{"compound": "L10 MnPd", "space_group": "P4/mmm", "method": "PBE", "remark": "not the ground state", "magnetic moment [μB per atom]": 2.22}
{"compound": "perovskite RbMnF3", "space_group": "Pm-3m", "system": "-1.5% biaxial strain in the (001) plane", "method": "PBE+U", "magnetic moment [μB per atom]": 0.00}
{"compound": "LuFe2O4", "space_group": "C2/m", "method": "PW91", "magnetic moment [μB per atom]": 0.00, "expt.": "LuFe2O4 (R-3m): net moment 0.414 μB/atom (a saturated moment, from the magnetisation)"}
{"compound": "SrGd2Ta2O9", "space_group": "Cmc21", "method": "PBE+U", "magnetic moment [μB per atom]": 0.00}
{"compound": "Mg4MnO5", "space_group": "R-3m", "system": "-1.6% uniaxial strain along [0001]", "method": "PBE+U", "magnetic moment [μB per atom]": 0.50}
{"compound": "Mn3Al", "space_group": "I4/mmm", "method": "PBEsol", "magnetic moment [μB per atom]": 0.36}
{"compound": "V2AlO4", "space_group": "I4_1/amd", "method": "PBEsol", "magnetic moment [μB per atom]": 0.00}
{"compound": "Ni2Co3Al3", "space_group": "P4mm", "method": "PBEsol", "magnetic moment [μB per atom]": 0.42}